Computed values

* CdHgSe2 (space group P4/mmm, tetragonal): MACE-MPA-0 (machine-learned potential) volume 24.2 Å^3/atom
* Sr6Al2O (space group Fm-3m): r²SCAN volume 33.1 Å^3/atom
* CuNbO3 (space group P21/c, monoclinic), -0.8% (100) biaxial strain: r²SCAN volume 11.0 Å^3/atom [experiment: unstrained CuNbO3 (C2/m): volume 13.54 Å³/atom (diffraction)]
* KSrHfNbO6 (space group F-43m): r²SCAN volume 13.3 Å^3/atom
* La3RhCd3Sn2 (space group P-62m, hexagonal): r²SCAN volume 26.3 Å^3/atom
* MoPtGa (space group Cmmm, orthorhombic), uniaxial strain ∥ [100]: +1%: r²SCAN volume 15.3 Å^3/atom
* Rb5CuAs2 (space group R-3m, rhombohedral): HSE06 volume 35.3 Å^3/atom
* BaPbHgO2Cl2 (space group Cm, monoclinic): r²SCAN volume 23.6 Å^3/atom
* HfAlNbN3 (space group P3m1, trigonal): PET-OMAD-S (machine-learned potential) volume 10.2 Å^3/atom
* Pd5Al (space group Pmmn, orthorhombic): GGA-PBEsol volume 14.3 Å^3/atom
* Cu2TeBr6 (space group R-3, rhombohedral): vdW-DF-cx volume 26.4 Å^3/atom
* MnCo7 (space group Im-3m, cubic): MEAM (force field) volume 11.1 Å^3/atom
* LiAg2TaSe4 (space group I-4), -3% uniaxial strain along [100]: PET-OMat-S+D3(BJ) (machine-learned potential) volume 25.1 Å^3/atom
* VPdGa (space group P63/mmc): r2SCAN+rVV10 (remark: not the ground state; doubtful) volume 14.0 Å^3/atom
* Pb4HgSe5 (space group R-3m): GFN1-xTB (tight binding) volume 25.4 Å^3/atom
* La2AsBi (space group P4/mmm, tetragonal): GGA-PBEsol volume 31.9 Å^3/atom
* Ta3Os (space group Pm-3n, cubic), uniaxial strain ∥ [110]: -1.5%: r²SCAN volume 16.9 Å^3/atom
* Na2TiWN4 (space group I-4, tetragonal): GGA-PBEsol volume 14.7 Å^3/atom
* TiCu5 (space group F-43m, cubic): r2SCAN+D3(BJ) volume 12.2 Å^3/atom
* SrTa2V2O11 (space group Cm): PET-MAD-S 1.6 (machine-learned potential) volume 14.8 Å^3/atom
* V2Cr2Al5 (space group Immm), -1% biaxial strain in the (001) plane: rVV10 volume 13.9 Å^3/atom
* WRu (space group Pm-3m, cubic): HSE06 volume 14.9 Å^3/atom
* Cu2SnTe3 (space group Imm2, orthorhombic): optB88-vdW volume 30.5 Å^3/atom
* Pb7S2SeTe4 (space group R3m): r²SCAN volume 31.5 Å^3/atom
* CdPbMg2O4 (space group Pmm2): r2SCAN+rVV10 volume 16.0 Å^3/atom
* CaLaAlS4 (space group P21/m): GGA-PBEsol volume 22.6 Å^3/atom
* Sr4AuZn3 (space group Pmm2, orthorhombic): SevenNet-0 (machine-learned potential) volume 31.6 Å^3/atom
* Pt5Ga3 (space group Pbam), -1% uniaxial strain along [001]: GGA-PBEsol volume 14.7 Å^3/atom [experiment: unstrained Pt5Ga3 (Cmmm): volume 14.74 Å³/atom (diffraction)]
* HfZr4C4N (space group I4/mmm): N12 volume 12.2 Å^3/atom
* Ta6V6PdPt3 (space group R3, rhombohedral): MACE-MPA-0 (machine-learned potential) volume 15.8 Å^3/atom
* Au2ZnO4 (space group Fd-3m, cubic): SevenNet-l3i5 (machine-learned potential) volume 13.5 Å^3/atom
* C6H4S4 (space group P-1, triclinic), under 4.5 GPa pressure: r2SCAN+D3(BJ) (remark: doubtful: the cell isn't fully relaxed) volume 11.7 Å^3/atom [experiment: C6H4S4 (P-1) at ambient pressure: volume 14.46 Å³/atom (100 K, diffraction)]